Computed values

Formula  Symmetry  Theory  Computed band gap [eV]  experiment
AgCd₂GaSe₄  I4̄2m, tetragonal  HSE06  1.44  AgCd2GaSe4 (Pmn21): band gap = 1.7 eV (293 K, optical absorption edge)
MgFeF₅  C2/c, monoclinic  r²SCAN+U  3.72  -
K₂SnO₂  P2₁2₁2₁, orthorhombic  HSE06  3.17  -
ordered RuGa₀.₅Al₀.₅  Fm3̄m, cubic  r2SCAN  0.00  -